- Ga-II (I-43d), [111] axis strained uniaxially by +0.8%: DFT (PBEsol) cell volume per atom 17.9 Å3/atom; vs measured: unstrained Ga (Cmcm): volume = 18.63 Å³/atom (220 K, diffraction)
- Pb4Se3S (Pm-3m): DFT (PBE) cell volume per atom 29.4 Å3/atom
- orthorhombic HfO4Si (Cmmm), ε_biax = -3% in the (001) plane: PET-OMAD-S (machine-learned potential) cell volume per atom 9.7 Å3/atom; vs measured: unstrained HfO4Si (I41/amd): volume = 10.73 Å³/atom (diffraction)
- D019 Ti3Sn (P63/mmc): optB88-vdW cell volume per atom 17.9 Å3/atom